Computed values

With r²SCAN, we obtain for a neutral carbon monovacancy in LaBC [I4mm, No. 107] (24-atom supercell, referenced to the pure elements) a formation energy of 1.16 eV.
Calculations on a (11-20)-oriented surface of In4AlPAs4 [R3m, No. 160] (6.4 Å thick film) with r²SCAN (remark: doubtful: it includes the strain energy of another functional's geometry) yield a surface energy per unit area of 0.67 J/m2.
Calculations on a zinc-for-indium substitution (site 1 of 3) in In7PAs6 [R3, No. 146] (substituted fraction x = 1/14) with LDA (remark: doubtful: it includes the strain energy of another functional's geometry) yield a substitution energy of 0.74 eV.
With HSEsol, we obtain for a sheet of InTe a computed band-gap energy of 2.35 eV.
Calculations on Sb substituting for Mg (next to 3 S and 1 Se) in Mg2SSe [R3m] (1 in 14) with LAK (remark: doubtful) yield a computed max. energy gap near EF of 1.314 eV.
Calculations on LaGaO3 [Imma] with PBE0 yield a computed band-gap energy of 5.99 eV. Measurements on LaGaO3 (Pnma) find a band gap of 4.4 eV.
With r²SCAN+rVV10, we obtain for a lead-for-indium substitution (site 2 of 2) in In2Ga3AlN6 [P3m1, No. 156] (substituted fraction x = 1/8) (remark: doubtful) a total spin moment per cell of 0.125 Bohr magnetons and a largest single-site spin moment (m_max) of 0.037 Bohr magnetons.
With GGA-PBEsol, we obtain for monoclinic AlGaO3 [C2/m] a maximum phonon frequency at Γ (simulation cell) of 780.0 cm^-1 and an excess enthalpy over a mechanical mixture of C2/m Ga2O3 and C2/m Al2O3 of 22.95 meV per atom.
Calculations on a (10-10)-oriented surface of wurtzite ZnO [P6_3mc, No. 186] (5.6 Å thick film) with HSE06@PBE yield a valence band maximum below the vacuum level of 7.37 eV. Measurements on the (10-10) surface of ZnO (P63mc) find an ionisation energy of 8 eV ((10-10) face).
With GGA-PBEsol, we obtain for Cd5STe4 [R3m, No. 160] a heat of formation of -0.39 eV atom⁻¹.
With GGA-PBE, we obtain for the (110) surface of MnNi2Si [Fm-3m] (8.1 Å film) an average DOS within approximately ±0.2 eV of the Fermi level of 0.606 states/eV per atom, a spin polarization near EF of -8.98 % and a largest single-site spin moment (m_max) of 3.791 Bohr magnetons.
With PBE0@PBE, we obtain for a two-dimensional (2D) nanosheet of GaS [R-3m, No. 166] (number of layers: 3) a CBM depth below vacuum of 3.30 eV.